Within DFT (PBEsol), LiCuGa in P63/mmc, No. 194 is found to have a magnetic moment of 0.00 μB/atom.
KZn2(BO3)Br2 in R32, No. 155 was studied in r2SCAN meta-GGA, where its formation energy equals -1.93 eV/atom.
Ca2Mg2WSb2O12 in C2/m, No. 12 (pair: Ca Mg) was studied in PET-MAD scaled to r²SCAN, in a cluster expansion on structures that the potential relaxed and DFT didn't, where its antisite concentration at 1000 K from a DFT-scaled cluster expansion of a machine-learned potential equals 0.0 % and its ordering energy from an MLIP-based cluster expansion, scaled to DFT equals 75 meV/atom.
Within HSE06 hybrid DFT, AgO in P21/c is found to have a bandgap calculated with the HSE06 hybrid functional of 0.87 eV. When it is measured, the band gap is 1.1 eV (upper end of a quoted experimental range).
Within r²SCAN+rVV10, MnVTe2 in R-3m is found to have a largest atom-resolved magnetic moment of 4.39 μ_B, a magnetization of 0.00 T and an energetic preference for ferromagnetism over the lowest-lying alternative ordering of -23 meV per magnetic atom. In the lab, Mn0.5V0.5Te (alloy, NiAs type, P63/mmc) shows an ordered moment of 4.8 μB (for Mn, saturation moment per Mn ion, neutron diffraction).
BaHgO2 in R-3m, No. 166 was studied in r2SCAN meta-GGA, where its crystallographic density D_x equals 6.44 g cm⁻³, its E_compound − E_competing phases equals -171 meV/atom and its crystal binding energy relative to isolated atoms equals 3.82 eV/atom.
Within HSE06+D3, Bi2Te3 in R3m, No. 160 is found to have a calculated bandgap of 0.51 eV. Experimentally, Bi2Te3 (R-3m) has a band gap of 0.14 eV (298 K, indirect).
Within r2SCAN meta-GGA, Zr2Nb3Se in P4/nmm, No. 129 is found to have a V/N of 20.3 Å³/atom.
defect chalcopyrite ZnGa2Te4 in I-4 was studied in r²SCAN+rVV10, averaged at 300 K, where its mean hole effective mass m_h* equals 0.50 m_0.
Y2ZnN2S in P63/mmc, No. 194 was studied in G0W0 from r²SCAN, where its minimum direct G0W0 band gap (r2SCAN starting point) equals 3.64 eV and its r2SCAN-based G0W0 direct–fundamental gap difference equals 0.34 eV.
Within HSE06 hybrid DFT, ZrTiO4 in Pca21 is found to have a calculated bandgap of 4.64 eV. In the lab, ZrTiO4 (alloy, Pbcn) shows a band gap of 3.65 eV (diffuse reflectance at room temperature).
Nb2CH in P3m1 was studied in anisotropic Eliashberg theory in PBEsol, where its superconducting transition temperature from anisotropic Eliashberg theory equals 0.0 K.
Within r²SCAN+rVV10, ScMoO4 in P-1, No. 2 is found to have a static k value of 27.2.
Within DFT (PBEsol), MgRh4Al3 in Im-3m, No. 229 is found to have a formation energy of -0.97 eV/atom.
CsAt in Fm-3m, No. 225 was studied in r²SCAN+rVV10, where its formation energy equals -1.57 eV/atom.
AgBiSnS3 in Cmc21 was studied in r2SCAN meta-GGA, where its calculated E_g (direct) equals 1.06 eV.